LaIr2Si2 in I4/mmm by r2SCAN => mean atomic volume 17.7 Å3/atom [experimental value: volume = 17.18 Å³/atom (diffraction)]
SrWS4 in I41/a, no. 88 by r²SCAN+rVV10 => m_e* 0.94 m₀
cubic indium phosphide in F-43m, no. 216, -0.5% biaxial strain in the (001) plane by PBEsol => ρ_calc 4.782 g/cc, mean NN distance 2.543 Å, distance from indium to the closest atom in its first coordination shell 2.543 Å, first-shell In bond distance (max.) 2.543 Å, strain component in the direction normal to (001) 0.554 % [experimental value: unstrained InP (F-43m): density = 4.79 g/cm³ (300 K)]
TiZr3N4 in I4/mmm, no. 139 by PBE => near-Fermi-level density of states (DOS, window half-width ≈ 0.2 eV) 0.387 states/eV per atom
wurtzite cadmium sulfide in P63mc, no. 186 by MACE-MPA-0+D3(BJ) (machine-learned potential) => mean atomic volume 25.3 Å3/atom [experimental value: volume = 25.12 Å³/atom (diffraction)]
Ga2AlSb3 in I-4m2, no. 119 by PBEsol => harmonic mean of the directional hole effective masses 0.066 m₀
W7Ta in P-4m2, no. 115 by PBEsol => near-Fermi-level density of states (DOS, window half-width ≈ 0.2 eV) 0.430 states/eV per atom, VRH shear modulus G 131.7 GPa, VRH-averaged elastic modulus E 345.1 GPa, c11 603.0 GPa, c12 159.1 GPa, c13 155.7 GPa
cubic BAs in F-43m, +3% biaxial strain in the (001) plane, other dimensions held by PBEsol => harmonic mean of the directional hole effective masses 0.215 m₀, strain-induced change in total energy 24.83 meV atom⁻¹, average in-plane normal stress (+ tensile, − compressive) 9.188 GPa
TiSiC2 in R3m, +1% biaxial strain in the (0001) plane by PET-MAD-S 1.6+D3(BJ) (machine-learned potential) => strain-induced change in total energy 2.897 meV atom⁻¹, average in-plane normal stress (+ tensile, − compressive) 4.000 GPa
MgGeN2 (magnesium germanium nitride) in P3m1, no. 156, +3% biaxial strain in the (0001) plane, other dimensions held by PET-OMAD-S (machine-learned potential) => strain-induced change in total energy 21.05 meV atom⁻¹, average in-plane normal stress (+ tensile, − compressive) 8.730 GPa
antifluorite lithium sulfide in Fm-3m, no. 225 by LDA => harmonic mean of the directional hole effective masses 0.679 m₀
fluorite-type nickel disilicide, -0.75% uniaxial strain along [001] by PBEsol => basal-plane ρλ 12.74 10⁻¹⁶ Ω m², (ρλ)_c 13.50 10⁻¹⁶ Ω m², strain-induced change in total energy 0.174 meV atom⁻¹, σ_uniaxial (tensile > 0) -0.558 GPa
CsCl-type MgPd in Pm-3m, no. 221, +1% biaxial strain in the (001) plane by PET-OMAD-S (machine-learned potential) => mean atomic volume 15.5 Å3/atom [experimental value: unstrained MgPd (Pm-3m): volume = 15.19 Å³/atom (diffraction)]
TiN (titanium nitride) in Fm-3m, no. 225, on the lattice of TiC by LDA => c44 165.2 GPa, Poisson's ratio (Voigt–Reuss–Hill average) 0.205, longitudinal sound velocity v_l (polycrystalline) 9.549 km/s, aggregate shear-wave velocity V_S 5.819 km/s, Debye temperature Θ_D from the average sound velocity 897.1 K [experimental value: unstrained TiN (B1, Fm-3m): Debye temperature = 636 K (calorimetric, computed per mole of metal atoms, not per mole of all atoms, low-temperature specific heat); unstrained TiN (Fm-3m): Poisson's ratio = 0.25, longitudinal speed of sound = 9.4 km/s (Brillouin scattering), transverse speed of sound = 5.72 km/s (Brillouin scattering); unstrained TiN (cubic, Fm-3m): C44 = 163 GPa]
RuAgPt2 in P3m1, no. 156 by r2SCAN => direction-averaged ρλ 7.756 10⁻¹⁶ Ω m², basal-plane ρλ 6.501 10⁻¹⁶ Ω m², (ρλ)_c 12.63 10⁻¹⁶ Ω m², Poisson's ratio (Voigt–Reuss–Hill average) 0.362, longitudinal sound velocity v_l (polycrystalline) 4.352 km/s, aggregate shear-wave velocity V_S 2.022 km/s
GaAlN2 in P4/mmm, -1.2% biaxial strain in the (001) plane by PBEsol on HSE06 bands + SOC => direction-averaged μ_e at 300 K 938.8 cm2/V·s, mean μ_e in the strained plane at 300 K 888.7 cm2/V·s, electron mobility perpendicular to the strained plane at 300 K 1039 cm2/V·s [experimental value: Al0.5Ga0.5N (alloy, P63mc): electron mobility = 74 cm²/(V s) (film, 4.4e+18 carriers per cm³, n-type, Si-In co-doped)]
KLiSe in P4/nmm, no. 129, -0.75% biaxial strain in the (110) plane by AM05 => mean atomic volume 24.1 Å3/atom [experimental value: unstrained KLiSe (P4/nmm): volume = 24.62 Å³/atom (diffraction)]
HgS (mercury sulfide) in P63mc, no. 186 by PET-OMAD-S (machine-learned potential) (remark: without LO-TO splitting) => ω_max(Γ) 286 cm-1 [experimental value: HgS (cinnabar, P3121): highest zone-centre phonon = 347.6 cm⁻¹ (powder, Raman spectroscopy)]
BeNi in Pm-3m by PBEsol => B_0 197 GPa
B2AlN3 in P3m1 by HSE06+D3(BJ) => computed bandgap 4.28 eV
MgZn3Se4 in I-42m, no. 121 by PBE+D3(BJ) => harmonic mean of the directional hole effective masses 0.297 m₀
InB3N4 in P-43m by HSE06@PBE => computed lowest direct bandgap 4.690 eV
VCr in Pm-3m, no. 221 by LDA => near-Fermi-level density of states (DOS, window half-width ≈ 0.4 eV) 0.844 states/eV per atom
wurtzite aluminum nitride, +2% biaxial strain in the (0001) plane by WC => harmonic mean of the directional hole effective masses 0.645 m₀